First-principles data

MgPdCuGa (F-43m) / SG4 / V/N: 14.3 Å3/atom
Cs2NaLiZn2Se4 (C222) / WC / V/N: 26.2 Å3/atom
TiAuIn2 (P4/mmm) / r²SCAN / V/N: 19.1 Å3/atom
CoSn2 (I4/mcm) / LDA / V/N: 17.3 Å3/atom; vs measured: volume = 18.42 Å³/atom (diffraction)
NbMoN (P4/nmm), -1% biaxial strain in the (001) plane / r²SCAN / V/N: 12.2 Å3/atom
CdZn2Se3 (P3m1), at 1.5 GPa / HISS / V/N: 24.0 Å3/atom
Sr2HfS4 (I4/mmm) / PBEsol / V/N: 25.1 Å3/atom
K2NaIBr2 (Immm) / HSE06 / V/N: 36.0 Å3/atom
ZnIn2Te4 (P-42m) / PET-OMAD-S (machine-learned potential) / V/N: 32.9 Å3/atom
SrMgSn3 (I-4m2) / HSE12 / V/N: 29.8 Å3/atom
TiIrNiGe (I-4m2) / PBEsol / V/N: 13.3 Å3/atom
WMoO4 (Cmmm), uniaxial [001] strain of -2.25% / PBEsol / V/N: 10.7 Å3/atom
Zr2N (Pnnm) / HSE06 / V/N: 15.9 Å3/atom
LaNiSb2 (P4/nmm) / SevenNet-0 (machine-learned potential) / V/N: 24.5 Å3/atom
WTaGeSi3 (Amm2) / HSEsol / V/N: 14.0 Å3/atom
MgHgZn2Se4 (P-4m2) / HSE06 / V/N: 25.4 Å3/atom
CsK2AsO4 (I-42m), at 5 GPa / vdW-DF3-opt2 / V/N: 17.9 Å3/atom
rutile-type ZrO2 / SCAN+rVV10 / V/N: 12.8 Å3/atom; vs measured: ZrO2 (P21/c): volume = 11.70 Å³/atom (diffraction)
MgS (R3m) / PBEsol / V/N: 22.5 Å3/atom; vs measured: MgS (Fm-3m): volume = 17.61 Å³/atom (diffraction)
HfZrS2Se2 (P1) / r²SCAN+D3(BJ) / V/N: 23.9 Å3/atom
MgPdTe (F-43m) / PBEsol / V/N: 21.2 Å3/atom
In4GaP4As (Imm2) / PBEsol / V/N: 24.8 Å3/atom
Ta2Nb2CN (Pm) / PET-OMAD-S (machine-learned potential) / V/N: 13.5 Å3/atom
InGa3N2As2 (P3m1) / LDA / V/N: 17.3 Å3/atom
In4PBiSb2 (Amm2) / TM / V/N: 32.8 Å3/atom
Ag2CuAl3 (P3m1) / WC / V/N: 15.4 Å3/atom
Ga2AlPSb2 (Imm2) / WC / V/N: 25.9 Å3/atom
TaV (P4/nmm), SL with (m, n) = (2, 2) / r²SCAN / V/N: 15.7 Å3/atom
GeSi11 (P3m1) / PET-MAD-S 1.6 (machine-learned potential) / V/N: 20.4 Å3/atom
Li2HgSnSeTe3 (Cm) / PBEsol / V/N: 30.2 Å3/atom
HfNbInAl (P4mm) / MS2 / V/N: 18.6 Å3/atom
MgSc2Ru (P4/mmm) / PBEsol / V/N: 19.7 Å3/atom